Formula  Symmetry  Theory  Result  experiment
CsGaH4  Pnma  PBEsol, at 300 K with vibrations  volume at 300 K with vibrations by PBEsol 19.79 Å³ per atom  -
tetragonal BaMn₂GeAs  P4/mmm  DFT (PBE)  net moment 0.00 μB/atom  -
hexagonal Th₃Ni₂RuAl₃  P6̄2m  DFT (r2SCAN)  bulk modulus 112 GPa  -
tetragonal RaF₂  P4/nmm  r²SCAN0  volume 19.6 Å³/atom  RaF2 (Fm-3m): volume = 21.52 Å³/atom (diffraction)